First-principles data

Q: What does GFN1-xTB (tight binding) give for ZrS [P4/nmm, #129] (+1.5% isotropic strain within the (110) plane)?
A: The volume is 20 Å³ per atom.
In experiments on unstrained ZrS (P4/nmm), the volume is 19.88 Å³/atom (diffraction).

Q: What does r2SCAN give for InLuSr₂Te₄ [P2/m, #10] (lattice fixed to that of Sr₂LaInTe₄)?
A: The Debye temperature (elastic) is 185.4 K.

Task: estimate the r2SCAN result for K2TeBrCl5 [I4mm] (+1.2% uniaxial strain along [100]).
Answer: unit-cell edge length c 10.35 Å, theoretical density 2.809 g cm⁻³, ⟨dNN⟩ 2.797 Å, minimum distance from Br to its nearest neighbors 2.691 Å, maximum first-shell Br–neighbour separation r_max 2.691 Å and mean strain normal to the load axis -0.327 %

Task: estimate the HISS result for AlAg₂Ti [Fm-3m, #225].
Answer: calculated band gap 0.0 eV

Q: What does HSE06 give for AlB₆Sb₇ [R3, #146]?
A: The calculated direct band gap is 2.317 eV.

Task: estimate the HSE06 result for Ni₂Co₃Fe₃ [Immm, #71].
Answer: total magnetic moment per atom 2.0 μB per atom

Q: What does r2SCAN give for Al4GaN4As [I-4m2] (+1.5% uniaxial strain along [001])?
A: The volume is 13 Å³ per atom.

Task: estimate the LDA result for CuIrTi₆ [I4/mmm, #139].
Answer: average DOS within approximately ±0.2 eV of the Fermi level 1.004 states/eV per atom

Task: estimate the PBEsol+DMFT result for Sc5Co4Ga [P4/mmm] (+2.4% uniaxial strain along [100]).
Answer: long-time d-shell moment in the paramagnet (maximum over sites) 0.259 μ_B, maximum instantaneous local moment of a d shell 1.433 μ_B and quasiparticle mass enhancement factor m*/mb 1.443

Task: estimate the WC result for AlB2-type HfB2 [P6/mmm] (+2% uniaxial strain along [0001]).
Answer: average DOS within approximately ±0.2 eV of the Fermi level 0.101 states/eV per atom

Task: estimate the HISS result for Ga₂LiSc₂ [P4/mbm, #127].
Answer: lowest zone-center optical phonon frequency (negative if imaginary) 83.10 cm^-1

Task: estimate the MACE-MPA-0+D3(BJ) (machine-learned potential) result for NbHf₂AlO₈ [I-4m2, #119].
Answer: volume 12 Å³ per atom

Q: What does PBEsol give for AlAgZr [P-62m, #189] (remark: without LO-TO splitting)?
A: The highest Γ-point phonon frequency is 320 cm^-1.

Task: estimate the HSE06 result for MoV₄Ta [Cmmm, #65] (remark: without LO-TO splitting).
Answer: highest Γ-point phonon frequency 300 cm^-1

Task: estimate the CHGNet 0.3.0 (machine-learned potential) result for HMnOI [Pmc2₁, #26] (-1% isotropic strain within the (010) plane).
Answer: volume 18 Å³ per atom

Q: What does r2SCAN give for Pd₃Ba₂O₅ [Cmmm, #65] (at 10 GPa)?
A: The average DOS within approximately ±0.2 eV of the Fermi level is 0.493 states/eV per atom.

Q: What does r2SCAN give for D019 Mn3Ga [P63/mmc]?
A: The incompressibility is 53 GPa.

Task: estimate the r2SCAN+rVV10+SOC result for C16H11ClO [P1].
Answer: orientationally averaged effective hole mass (harmonic average) 2.488 m₀

Task: estimate the HSE06 result for GaAu₂AsSe₄ [I-4, #82] (remark: doubtful).
Answer: orientationally averaged effective hole mass (harmonic average) 1.136 m₀

Task: estimate the PET-OMat-S (machine-learned potential) result for GaAlPd₅Mg [I4mm, #107].
Answer: volume 15 Å³ per atom

Q: What does HSE06 give for BaMg2Ag4 [I4/mmm] (remark: doubtful: it includes the strain energy of another functional's geometry)?
A: The heat of formation is -0.2 eV/atom.

Task: estimate the r2SCAN result for In5Ga3Bi8 [C2/m].
Answer: mean distance d_avg of the 6 nearest atoms from the Bi site 3.074 Å

Q: What does PBEsol give for RuPbO₃ [Pnma, #62] (at 2 GPa)?
A: The volume is 12 Å³ per atom.

Q: What does PBEsol give for Co₃Mn [R-3m, #166] (remark: doubtful)?
A: The average DOS within approximately ±0.4 eV of the Fermi level is 1.429 states/eV per atom, the electron spin polarization in an energy window around EF is 36.89 % and the largest local magnetic moment (spin contribution) is 2.244 μ_B.
Experiment gives Co0.75Mn0.25 (alloy, Fm-3m) an ordered moment of 0.6 μB (for Co, average moment).

Task: estimate the r2SCAN result for Cs₂GeCl₅Br [I4mm, #107] (uniaxially strained by +1.5% along [001]).
Answer: calculated direct band gap 2.234 eV

Task: estimate the r2SCAN result for Zn₁₇Y₂ [R-3m, #166] (+2.4% isotropic strain within the (0001) plane).
Answer: calculated band gap 0.0 eV

Task: estimate the N12 result for GaFeMn [Pnma, #62].
Answer: total magnetic moment per atom 1.6 μB per atom

Q: What does SCAN+rVV10 give for tetragonal perovskite NbKO₃?
A: The heat of formation is -2.9 eV/atom.
Experiment gives NbKO3 (orthorhombic perovskite, Amm2) a formation enthalpy of -1336 kJ/mol (powder, 298 K, oxide melt solution calorimetry with thermochemical cycle).

Q: What does PBEsol give for WRhBaO₆ [P312, #149]?
A: The total magnetic moment per atom is 0.1 μB per atom.

Q: What does GFN1-xTB (tight binding) give for Si?
A: The GH is 47.01 GPa, the Young's modulus (Voigt–Reuss–Hill average) is 118.9 GPa, the elastic constant C11 is 129.3 GPa, the elastic constant C12 is 61.37 GPa, the elastic constant C44 is 58.43 GPa and the νH is 0.264.
Experimentally, it has a shear modulus of 63.7 GPa (300 K, sqrt(C44(C11-C12)/2) from single-crystal constants), a Young's modulus of 160 GPa (diamond), a C11 of 165 GPa (cubic, single crystal, 298 K), a C12 of 64 GPa (cubic, single crystal, 298 K), a C44 of 79.5 GPa (single crystal) and a Poisson's ratio of 0.28 (cubic).

Task: estimate the PBEsol result for V₂La₅O₁₂ [C2/m, #12] (magnetic moments reversed on every other (110) plane).
Answer: volume 15 Å³ per atom

Q: What does r2SCAN+rVV10 give for MoSeTe [P3m1, #156]?
A: The elastic constant C44 is 9.05 GPa and the νH is 0.248.